Computed values

wurtzite GaSb(10-10) surface, 7.5 Å film
functional: PBEsol
ionization potential: 4.55 eV
expt.: GaSb (F-43m): ionisation energy = 4.91 eV

Bi3SbTe6 (Cm), sheet, 1 layer
functional: r2SCAN
remark: doubtful
ionization potential: 5.44 eV

InSb (indium antimonide), (1 1 0) slab, 14.1 Å film
functional: r²SCAN+rVV10
ionization potential: 4.77 eV
expt.: ionisation energy = 4.77 eV (single crystal, (110) face, 300 K, p-type, 5e14 cm-3, photoelectric emission)

ZrNBr (Pmmn, orthorhombic), ultrathin sheet, 1 layer
functional: HSE06@PBE
ionization potential: 7.05 eV

GeSi2N4(0 1 0) surface (P21/m, monoclinic), 4.5 Å film
functional: HSE06@PBE
ionization potential: 6.77 eV

YSc2InN4 (yttrium scandium indium nitride) (I4/mmm, tetragonal), (1 0 0) slab, 9.3 Å film
functional: PBEsol
ionization potential: 3.74 eV

Na2LiGaAs2 (sodium lithium gallium arsenide) (Cmce, orthorhombic), (1 1 0) slab, 4.6 Å film
functional: PBE
ionization potential: 3.83 eV

Mg3Se2S (Cmc21), (010) surface, 3.6 Å film
functional: PBEsol
ionization potential: 6.24 eV

MgV2O6 (magnesium vanadium oxide) (C2/m, monoclinic), (0 1 0) slab, 5.2 Å film
functional: LAK
ionization potential: 8.04 eV

In2NAs (P3m1), (11-20) surface, 7.7 Å film
functional: PBE+D4
ionization potential: 4.89 eV

InAlPSb(11-20) surface (R3m, rhombohedral), 10.8 Å film
functional: r2SCAN
ionization potential: 5.23 eV

3C-SiC(1 1 0) surface, 7.7 Å film, hydrogen-capped
functional: PBEsol
ionization potential: 5.11 eV

ordered GaTe0.5Se0.5 (R3m, rhombohedral), ultrathin sheet, 3 layers
functional: LDA
remark: doubtful
ionization potential: 4.67 eV

ScAl3N4 (Cm), (010) surface, 8.1 Å film
functional: PBE
ionization potential: 4.90 eV

In3P2As(0 1 0) surface (Imm2, orthorhombic), 12.6 Å film
functional: LDA
ionization potential: 5.22 eV

Sc2AlN3 (scandium aluminum nitride) (Immm, orthorhombic), (0 0 1) slab, 9.2 Å film
functional: PBE
ionization potential: 3.34 eV

Ruddlesden-Popper Ba2PbO4(0 0 1) surface, 19.9 Å film
functional: PBEsol
ionization potential: 4.03 eV

α-GeSe (Pnma, orthorhombic), ultrathin sheet, 2 layers
functional: HSE06@PBE
ionization potential: 4.81 eV
expt.: GeSe (orthorhombic layered, Pnma): ionisation energy = 5.48 eV (XPS)

ordered CdS0.5Se0.5(11-20) surface (P3m1, trigonal), 8.6 Å film
functional: HSE06@PBE
ionization potential: 6.59 eV

ordered Sc0.5Al0.5N(11-20) surface (R-3m, rhombohedral), 9.1 Å film
functional: BLYP
ionization potential: 3.34 eV

ordered Ge0.5Si0.5O2(0 1 0) surface (Cmmm, orthorhombic), 15.3 Å film
functional: PBEsol
ionization potential: 7.71 eV

AlSb (aluminum antimonide), (1 1 0) slab, 13.1 Å film
functional: HSE06
ionization potential: 5.28 eV
expt.: ionisation energy = 5.22 eV ((110) face)

La3SiI5(0 0 1) surface (P-1, triclinic), 9.1 Å film
functional: PBEsol
ionization potential: 3.93 eV

ZrSSe (P63mc, hexagonal), ultrathin sheet, 2 layers
functional: PBE
remark: doubtful
ionization potential: 6.10 eV

2H-WSSe (P63mc, hexagonal), ultrathin sheet, 1 layer
functional: HSE06
remark: doubtful
ionization potential: 6.17 eV

baddeleyite-type TaNO(0 0 1) surface, 5.1 Å film
functional: HSE06@PBE
ionization potential: 7.12 eV

InCl, sheet
functional: PBE
ionization potential: 5.25 eV

Ga3AlP2As2(0 1 0) surface (Cm, monoclinic), 5.9 Å film
functional: HSE06@PBE
ionization potential: 5.67 eV

BaCaF4 (R-3m), (11-20) surface, 6.2 Å film
functional: revPBE
ionization potential: 5.73 eV

wolframite InTaO4 (P2/c), (010) surface, 5.8 Å film
functional: HSE06@PBE
ionization potential: 8.39 eV

WMoSe4 (Pmmn), sheet, 2 layers
functional: HSEsol
ionization potential: 5.48 eV

ordered GeTe0.25Se0.75, ultrathin sheet
functional: LDA
ionization potential: 4.32 eV